First-principles data

Calculations on rock salt MgO (r2SCAN-optimized structure) with HSE06 yield a calculated energy band gap of 6.53 eV. In the lab, MgO (Fm-3m) shows a band gap of 7.5 eV (rocksalt, direct).

With RPBE, we obtain for MgCu2 Laves phase an atomic volume of 15.1 Å³/atom. In experiments on MgCu2 (Fd-3m), the volume is 14.42 Å³/atom (diffraction).

With HSEsol, we obtain for CeCo3B2 (P6/mmm) a spin contribution to the Ce magnetic moment of 0.90 μB and a spin contribution to the Co magnetic moment of 1.20 μB.

With PBEsol, we obtain for cubic K (Im-3m, no. 229) an atomic volume of 70.8 Å³/atom. Measurements on K (Im-3m) find a volume of 71.77 Å³/atom (66 K, diffraction).